At the HSE06 level, Sn substituting for P in MgIn2P2 (space group P63/mmc) (1 in 16) shows a density of states within about 0.4 eV of the Fermi energy of 0.095 states/eV per atom. At the r²SCAN level, Sc2SbSe (space group P-6m2) shows a computed VBM–CBM gap of 0.00 eV. According to MS-B86bl, a (11-20) slab of YIr2O6 (~10 Å thick, indexed on the ordered crystal's axes, outermost O replaced by N) has a computed VBM–CBM gap of 0.00 eV. At the MS0 level, orthorhombic Hf3NbC4 (space group Cmmm) shows a density of states within about 0.4 eV of the Fermi energy of 0.214 states/eV per atom. At the r2SCAN+D3(BJ)-ATM+SOC level, monoclinic InGa5As3Sb3 (space group Cm) (remark: doubtful: it includes the strain energy of another functional's geometry) shows a ΔEf of -0.29 eV/atom. According to r²SCAN, Heusler NbCo2Al (space group Fm-3m) has a lattice constant a of 5.930 Å. In experiments on it, a = 5.935 Å. According to HSE06, the (100) facet of tetragonal K4H3F (space group I4/mmm) (film 13.7 angstroms in thickness) has an IP of 4.45 eV. At the LDA level, Hf substituting for Zr in ZrIr5P (space group P4/mmm) (1 in 4) shows a density of states within about 0.4 eV of the Fermi energy of 0.613 states/eV per atom. At the r²SCAN level, hexagonal FeCoSi (space group P-62m) shows a net magnetization of 1.03 Bohr magnetons per atom. At the HSE06+D3(BJ) level, monoclinic Sb4As2Te3S (space group Cm) (remark: doubtful: it includes the strain energy of another functional's geometry) shows an E_mix (ref. Sb2AsS2 and Sb2AsTe2, both C2/m) of 15.34 meV atom⁻¹. At the r²SCAN level, the (100) facet of tetragonal PdAu4Ag3 (space group I4/mmm) (film 8.1 angstroms in thickness) shows a mean nearest-neighbour distance of 2.837 Å, a separation of the film's two opposite outermost atomic planes of 6.274 Å and a smallest interatomic separation of 2.805 Å. According to GAM, the (110) facet of cubic RuPdAs (space group F-43m) (film 10.1 angstroms in thickness) has a density of states within about 0.2 eV of the Fermi energy of 0.649 states/eV per atom. According to HSE06, the (100) facet of orthorhombic KGeNO (space group Pca21) (film 14.4 angstroms in thickness) has a computed Eg (direct) of 3.732 eV. At the rVV10 level, Rh(Pt) (site 3 of 3) in monoclinic TiPt3SSe7 (space group Cm) (1 out of 6) (remark: doubtful: it relaxed to a cell whose proportions differ from the given one's by over 8%) shows a density of states within about 0.4 eV of the Fermi energy of 0.227 states/eV per atom. At the r²SCAN level, a neutral Au vacancy in Pd6AuSb2 (space group C2/m) (36-atom cell) shows a density of states within about 0.4 eV of the Fermi energy of 0.418 states/eV per atom. At the HSE06 level, K2NiF4-type Ca2SiO4 shows a computed VBM–CBM gap of 6.15 eV. According to r²SCAN, Ni(Pd) (next to 4 La and 8 Pd) in tetragonal LaPd6Bi (space group P4/mmm) (1 out of 24) has a ΔE_sub of 1.23 eV. At the PET-OMat-S (machine-learned potential) level, Fe5CoNi4 (space group P4/mmm) shows a mean atomic volume of 11.2 Å³ per atom. At the PBEsol level, the (10-10) facet of hexagonal U2Co3Si (space group P63/mmc) (film 13.1 angstroms in thickness) shows a surface energy γ of 2.53 J m⁻². According to r2SCAN+SOC, neutral Zr(Ta) in orthorhombic ZrTiTa2Si8 (space group Amm2) (relative to the pure elements, supercell of 36 atoms) (remark: doubtful: it includes the strain energy of another functional's geometry) has a formation enthalpy of -1.16 eV. At the r2SCAN+D3(BJ) level, a nanosheet of monoclinic PtSSe (space group Pm) (1 ML) shows a cleavage energy of 0.43 J m⁻². According to HSE06, triclinic In7GeN6As2 (space group P1) (intermediate pair configuration) (remark: doubtful: it includes the strain energy of another functional's geometry) has a pair binding energy (negative = bound) of 0.198 eV. At the BLYP level, neutral V(Zn) in monoclinic Mg2CdZn2O5 (space group C2) (relative to the pure elements, supercell of 30 atoms) (remark: doubtful: it includes the strain energy of another functional's geometry) shows a formation enthalpy of 6.19 eV. According to LDA, P substituting for Se (site 2 of 2) in CdZnSeTe (space group I212121) (1 in 8) has a ΔE_sub of 1.61 eV.